First-principles data

PBE+D3 run on rock-salt AgBr (Fm-3m), neutral Ag interstitial, 32-atom cell, Ag-rich finished: formation energy = 1.80 eV
PBE run on rhombohedral NbSiC2 (R3m, no. 160) finished: volume = 12.4 Å³/atom
PET-MAD-S 1.6 (machine-learned potential) run on D022 Pd3Ta (I4/mmm, no. 139) finished: volume = 15.2 Å³/atom [lab value: volume 15.01 Å³/atom (diffraction)]
r2SCAN run on tetragonal Hf2Rb2O5 (P4/mmm, no. 123), neutral missing Hf atom (v(Hf)), periodic cell with 36 atoms finished: largest spin moment on one atom = 0.501 μB